First-principles data

Formula & Symmetry & lab value & Functional & Volume [Å³/atom] \\
\hline
hexagonal AsTeCl & P6$_{3}$mc, hexagonal & - & vdW-DF-cx & 26.4 \\
tetragonal Ni$_{4}$CuZnSi$_{2}$ & P4/mmm, tetragonal & - & r²SCAN & 10.9 \\
AgCu3SiS4 & P-43m & - & GGA-PBE & 17.8 \\
orthorhombic WNiB & Pnma, orthorhombic & - & GGA-PBE & 10.4 \\
monoclinic Ba$_{2}$LaMoO$_{6}$ & C2/m, monoclinic & - & r2SCAN+U & 16.0 \\
tetragonal Lu$_{4}$Ir$_{7}$Ge$_{4}$Si$_{2}$ & I4/mmm, tetragonal & - & GGA-PBE & 16.8 \\
rhombohedral Ni$_{2}$FeTaO$_{6}$ & R3, rhombohedral & - & r2SCAN+rVV10 & 10.3 \\
Tl4OF2 & I-42d & - & r2SCAN+rVV10 & 23.4 \\
tetragonal Pb$_{2}$Ga$_{2}$S$_{5}$ & I-4m2, tetragonal & - & r²SCAN & 23.3 \\
1T-CrTe2 & P-3m1 & - & r²SCAN & 26.9 \\
monoclinic AgAuBr$_{2}$ & C2/m, monoclinic & - & r²SCAN & 28.1 \\
CsBeF3 & Pnma & volume 18.54 Å³/atom (diffraction) & GGA-PBE & 19.6 \\
trigonal MgMn$_{5}$Te$_{8}$ & P-3m1, trigonal & - & r2SCAN+rVV10 & 26.9 \\
tetragonal MnCrAsO$_{6}$ & P4$_{2}$nm, tetragonal & - & r2SCAN+U & 9.4 \\
Fe2TeO6 & P42/mnm & volume 10.71 Å³/atom (diffraction) & r2SCAN+rVV10 & 10.7 \\
tetragonal LaLuIr$_{4}$P$_{4}$ & P4/mmm, tetragonal & - & r²SCAN & 16.6 \\